{"compound": "TlAsS2", "space_group": "P21/c", "method": "B3LYP", "remark": "it relaxed far from the starting structure", "calculated band gap [eV]": 3.0, "experiment": "band gap = 1.8 eV (lorandite)"}
{"compound": "bismuth telluroiodide", "space_group": "#156", "method": "AM05", "remark": "it relaxed far from the starting structure", "calculated band gap [eV]": 1.5, "experiment": "band gap = 0.38 eV (trigonal layered ambient-pressure phase)"}
{"compound": "Be3Mn4Si3O12S", "space_group": "P-43n", "method": "LDA", "calculated band gap [eV]": 2.0}
{"compound": "rock-salt rubidium chloride", "space_group": "#225", "system": "on the r2SCAN+rVV10 structure", "method": "B3LYP", "calculated band gap [eV]": 6.6, "experiment": "band gap = 8.2 eV (rocksalt, 80 K, direct, Γ15(3/2)-Γ1 interband threshold, optical absorption)"}
{"compound": "cubic perovskite potassium manganese fluoride", "method": "BEEF-vdW", "calculated band gap [eV]": 3.1}
{"compound": "Ag3CuS2", "space_group": "#141", "method": "HSE06", "calculated band gap [eV]": 1.1, "experiment": "band gap = 1.05 eV (jalpaite, 298 K, direct)"}
{"compound": "defect stannite HgIn2Te4", "method": "PBE+D3", "calculated band gap [eV]": 0.4, "experiment": "band gap = 0.9 eV (defect stannite, single crystal, 300 K, direct, E perpendicular to c, electroreflectance)"}
{"compound": "Bi4GeTe7", "space_group": "#164", "system": "on the r2SCAN+rVV10 structure", "method": "r2SCAN0", "calculated band gap [eV]": 1.6, "experiment": "band gap = 0.21 eV (electrical resistivity)"}
{"compound": "orthorhombic germanium monosulfide", "space_group": "#62", "method": "r2SCAN", "calculated band gap [eV]": 1.4, "experiment": "band gap = 1.56 eV (orthorhombic layered alpha-GeS, 300 K, optical absorption)"}
{"compound": "chalcopyrite lithium gallium telluride", "method": "MS2", "calculated band gap [eV]": 2.0, "experiment": "band gap = 2.31 eV (chalcopyrite)"}
{"compound": "vanadyl molybdate", "space_group": "#85", "method": "HSE06", "calculated band gap [eV]": 3.3, "experiment": "optical gap = 0.9 eV (direct allowed extrapolation, lower of two edges, photoacoustic spectroscopy)"}
{"compound": "wolframite nickel tungstate", "system": "on the r2SCAN+U structure", "method": "LC-ωPBE", "calculated band gap [eV]": 9.2, "experiment": "optical gap = 3.0 eV (from a Tauc plot that assumes an indirect gap, at room temperature, by optical absorption, on a platelet of compacted powder)"}